With DFT-PBEsol, we obtain for Hf5Os4Co in P4/mmm, tetragonal a volume of 16.4 Å³/atom.
With r²SCAN+SOC, we obtain for YScTi2V2Ir4 in C222, orthorhombic (-4.5% biaxial strain in the (001) plane, other dimensions held) a density of states within about 0.2 eV of the Fermi level of 0.596 states/eV per atom.
With DFT (r2SCAN), we obtain for inverse Heusler Mn2CoGe (+3.6% uniaxial strain along [110]) a net magnetic moment of 1.81 μB/atom. As measured, unstrained Mn2CoGe (F-43m) has a saturation moment per atom of 0.7475 μB (polycrystal, 5 K, SQUID).
Calculations on Ga4AlAsBi4 in Imm2, orthorhombic with DFT-PBEsol yield a formation energy of 0.03 eV/atom.
With Stillinger-Weber (force field), we obtain for CdHg3S4 in P-43m a volume of 25.1 Å³/atom.
Calculations on TiV2CrN4 in Cmmm, orthorhombic with DFT-PBEsol (remark: doubtful) yield a net magnetic moment of 0.05 μB/atom.
Calculations on Nb4W3Mo2 in P-3m1, trigonal with DFT-PBEsol yield a calculated band gap of 0.00 eV.
With hybrid DFT (HSE06), we obtain for CaRh3Si2 in P6/mmm, hexagonal a calculated band gap of 0.00 eV.
With PET-OMat-S (machine-learned potential), we obtain for Ru2RhNi2Ga5 in R-3m, rhombohedral (+1% uniaxial strain along [0001]) an energy relative to the unstrained cell of 0.748 meV/atom and a uniaxial stress, positive in tension of 1.764 GPa.
With DFT (r2SCAN), we obtain for Sr2HfNiO6 in P4/mmm (P4/mmm order with 67% unlike pairs) a volume of 12.2 Å³/atom.
Calculations on HfTi2C2 in P3m1, trigonal (at 2.5 GPa) with DFT-PBEsol yield a calculated band gap of 0.00 eV.
With hybrid DFT (HSE06), we obtain for Ag2UF8 in I4/mmm, tetragonal a calculated smallest direct gap of 2.939 eV.
With rev-vdW-DF2, we obtain for NbWMoTe6 in P3m1, trigonal a density of states within about 0.2 eV of the Fermi level of 0.403 states/eV per atom.
With DFT (LDA), we obtain for MnPdP in Pmmn, orthorhombic (spins up-down-up-down) a volume of 12.4 Å³/atom.
Calculations on monoclinic Ga2S3 in Cc (+1.2% biaxial strain in the (001) plane) with hybrid DFT (HSE06) yield a mean electron effective mass of 0.28 m_e.
Calculations on WNb2Mo4 in R3m, rhombohedral with r²SCAN+SOC yield a density of states within about 0.2 eV of the Fermi level of 0.762 states/eV per atom.